DFT results

Q: What does RPBE give for MoTl6 in Fm-3m?
A: The electronic DOS in a window of about ±0.2 eV centered on the Fermi energy is 1.121 states/eV per atom.

Q: What does LDA give for GeZnSSe in P-6m2?
A: The electronic DOS in a window of about ±0.2 eV centered on the Fermi energy is 0.271 states/eV per atom.

Q: What does rev-vdW-DF2 give for Re2SeTe3 in P3m1?
A: The electronic DOS in a window of about ±0.2 eV centered on the Fermi energy is 0.939 states/eV per atom, the spin polarisation near the Fermi level is 11.90 % and the largest on-site spin moment is 0.520 Bohr magnetons.

Q: What does r²SCAN give for W2MoTiSi5 in Cm (remark: doubtful: the average over energy may be far from the value at the Fermi level itself, and can even change the other way)?
A: The electronic DOS in a window of about ±0.2 eV centered on the Fermi energy is 0.135 states/eV per atom.

Q: What does GGA-PBEsol give for Hf4CN in I-4m2 ((001) plane strained biaxially by -0.75%)?
A: The electronic DOS in a window of about ±0.2 eV centered on the Fermi energy is 0.381 states/eV per atom and the average in-plane stress (tensile positive) is -3.365 GPa.

Q: What does LDA give for ErGa2 in P6/mmm?
A: The electronic DOS in a window of about ±0.2 eV centered on the Fermi energy is 4.571 states/eV per atom, the average band velocity magnitude at EF is 0.668 10⁵ m/s, the spin polarisation near the Fermi level is -89.46 % and the largest on-site spin moment is 2.415 Bohr magnetons.

Q: What does PBE+D3 give for InBP2 in P3m1?
A: The electronic DOS in a window of about ±0.2 eV centered on the Fermi energy is 0.118 states/eV per atom.

Q: What does PW91 give for MoWN2 in P-3m1 (-2.4% uniaxial strain along [0001])?
A: The electronic DOS in a window of about ±0.2 eV centered on the Fermi energy is 0.431 states/eV per atom and the average band velocity magnitude at EF is 7.265 10⁵ m/s.

Task: estimate the r²SCAN result for HoAuSn in F-43m.
Answer: electronic DOS in a window of about ±0.2 eV centered on the Fermi energy 1.937 states/eV per atom, average band velocity magnitude at EF 1.037 10⁵ m/s, spin polarisation near the Fermi level -86.87 % and largest on-site spin moment 3.579 Bohr magnetons

Q: What does GGA-PBEsol give for Ti2NbMo3 in Cmmm?
A: The electronic DOS in a window of about ±0.2 eV centered on the Fermi energy is 1.073 states/eV per atom.

Q: What does GGA-PBE give for TaNbW2 in P2/m (+1% biaxial strain in the (001) plane)?
A: The electronic DOS in a window of about ±0.2 eV centered on the Fermi energy is 0.687 states/eV per atom.

Task: estimate the r²SCAN result for MoRh in R-3m ((0001) plane strained biaxially by -1%).
Answer: electronic DOS in a window of about ±0.2 eV centered on the Fermi energy 0.856 states/eV per atom and average band velocity magnitude at EF 6.333 10⁵ m/s

Task: estimate the GGA-PBE result for HfZrN2 in P4/nmm (on the lattice of HfTiN2).
Answer: electronic DOS in a window of about ±0.2 eV centered on the Fermi energy 0.279 states/eV per atom

Q: What does LDA give for AuVOSe in Pmm2?
A: The electronic DOS in a window of about ±0.2 eV centered on the Fermi energy is 0.761 states/eV per atom, the average band velocity magnitude at EF is 2.696 10⁵ m/s and the largest on-site spin moment is 0.000 Bohr magnetons.

Task: estimate the PW91 result for ZrCuSi2 in P4/nmm (biaxially strained by -3% in the (001) plane, cell otherwise fixed).
Answer: electronic DOS in a window of about ±0.2 eV centered on the Fermi energy 0.361 states/eV per atom

Q: What does r²SCAN+D3(BJ) give for Li2Sn in Fm-3m?
A: The electronic DOS in a window of about ±0.2 eV centered on the Fermi energy is 0.626 states/eV per atom and the average band velocity magnitude at EF is 6.781 10⁵ m/s.

Q: What does GGA-PBEsol give for ZnPb3 in P6_3/mmc?
A: The electronic DOS in a window of about ±0.2 eV centered on the Fermi energy is 0.494 states/eV per atom.

Q: What does r²SCAN give for CaCuPbO4 in I4mm?
A: The electronic DOS in a window of about ±0.2 eV centered on the Fermi energy is 0.274 states/eV per atom.

Task: estimate the MS2 result for FeB in Pnma.
Answer: electronic DOS in a window of about ±0.2 eV centered on the Fermi energy 0.543 states/eV per atom, spin polarisation near the Fermi level -61.80 % and largest on-site spin moment 1.221 Bohr magnetons
Measurements on FeB (Pnma) find an ordered moment of 1.1 μB (for Fe, 4 K, magnetisation).

Task: estimate the LDA result for Sn2AsI in R-3m (pressurized to 6 GPa).
Answer: electronic DOS in a window of about ±0.2 eV centered on the Fermi energy 0.165 states/eV per atom and average band velocity magnitude at EF 6.250 10⁵ m/s

Task: estimate the GGA-PBE result for TaCuAl2 in I4/mmm ([100], [001] shear strain component = +2.25%).
Answer: electronic DOS in a window of about ±0.2 eV centered on the Fermi energy 1.103 states/eV per atom, average band velocity magnitude at EF 2.741 10⁵ m/s, energy difference ΔE with respect to the unstrained lattice 1.661 meV atom⁻¹ and τ_shear 1.520 GPa

Task: estimate the r²SCAN result for W2Mo2Ru3Rh in Pm (uniaxial ε_[100] = -3.6%, ε⊥ = 0).
Answer: electronic DOS in a window of about ±0.2 eV centered on the Fermi energy 0.747 states/eV per atom, energy difference ΔE with respect to the unstrained lattice 30.96 meV atom⁻¹ and σ (uniaxial, tension positive) -18.91 GPa

Q: What does GGA-PBEsol give for face-centered cubic Au?
A: The electronic DOS in a window of about ±0.2 eV centered on the Fermi energy is 0.284 states/eV per atom, the average band velocity magnitude at EF is 13.38 10⁵ m/s, the VRH shear modulus G is 26.10 GPa, the VRH-averaged elastic modulus E is 74.58 GPa, the elastic stiffness coefficient c11 is 193.8 GPa and the elastic stiffness coefficient c12 is 164.7 GPa.
When it is measured, the shear modulus is 28 GPa (fcc, polycrystal), the Young's modulus is 79 GPa (fcc, 293 K, annealed), the C11 is 186 GPa (fcc) and the C12 is 163 GPa (single crystal, 300 K).

Task: estimate the GGA-PBE result for a nanosheet of MoVTe4 (remark: doubtful).
Answer: electronic DOS in a window of about ±0.2 eV centered on the Fermi energy 0.703 states/eV per atom